Calculations on GaHg2NaS4 (Ama2) with PET-OMat-S (machine-learned potential) yield a polycrystalline shear modulus in the Voigt-Reuss-Hill approximation of 12.14 GPa, an aggregate Young's modulus Y (VRH) of 33.32 GPa, a highest Gamma-point phonon wavenumber of the calculated cell of 361.5 cm^-1, a ΔE relative to the I-42m configuration of 33.42 meV per atom, a polycrystalline Poisson's ratio ν (Hill average) of 0.372 and a longitudinal wave speed cL in a polycrystal of 3.433 km/s.
Calculations on AuNiCr2 (P4/mmm) with vdW-DF yield a total magnetic moment per atom of 0.00 μ_B/atom.
With r²SCAN+D3(BJ), we obtain for SOCl2 (P21/c) (remark: doubtful) a hole conductivity effective mass (directional harmonic mean) of 4.413 m_e.
With HSE06, we obtain for GaAl3P4 (Pmm2) (+1.5% biaxial strain in the (100) plane) a computed direct gap Eg,dir of 2.220 eV.
Calculations on SnFe3 (P63/mmc) (+0.5% isotropic strain within the (10-10) plane) with PET-OMat-S (machine-learned potential) yield a V/N of 14.0 Å³/atom. Measurements on unstrained SnFe3 (P63/mmc) find a volume of 13.98 Å³/atom (diffraction).
With r²SCAN+SOC, we obtain for Rh3Pu (Pm-3m) (+3.6% isotropic strain within the (111) plane) a V/N of 16.3 Å³/atom. In experiments on unstrained Rh3Pu (Pm-3m), the volume is 16.11 Å³/atom (diffraction).
Calculations on Ru5NiCu4 (P3m1) with GGA-PBEsol yield a total magnetic moment per atom of 0.01 μ_B/atom.
Calculations on Rb2CuRhF6 (Fm-3m) with GGA-PBEsol yield a V/N of 14.2 Å³/atom.
With SevenNet-l3i5 (machine-learned potential), we obtain for Pd2RuFe (P3m1) a polycrystalline shear modulus in the Voigt-Reuss-Hill approximation of 29.27 GPa, an aggregate Young's modulus Y (VRH) of 82.97 GPa, an elastic constant C11 of 200.3 GPa, an elastic constant C12 of 155.0 GPa, an elastic constant C13 of 131.0 GPa and an elastic constant C33 of 273.9 GPa.
With GGA-PBEsol, we obtain for a 2D sheet of WSSe a computed direct gap Eg,dir of 1.831 eV.
Calculations on Ti3TaNb2GeSi2 (Imm2) with HSE06 yield a computed energy gap of 0.00 eV.
Calculations on Al5CoMn4 (P4/mmm) (+1% isotropic strain within the (001) plane) with GGA-PBEsol yield a computed energy gap of 0.00 eV.
With HSE06+D3, we obtain for phosphorus trifluoride (Ama2) a computed direct gap Eg,dir of 7.513 eV and a hole conductivity effective mass (directional harmonic mean) of 4.989 m_e.
Calculations on Co3CaSiGe3O12 (R-3) with LDA+U yield a maximum atom-resolved spin moment of 2.706 μB.
With r²SCAN, we obtain for Ni3CuV4 (Fmm2) (+1.5% isotropic strain within the (001) plane) (remark: doubtful) a total energy per atom referenced to zero strain of 5.858 meV per atom.
With r²SCAN, we obtain for AlAuSe2 (R3m) a V/N of 25.8 Å³/atom.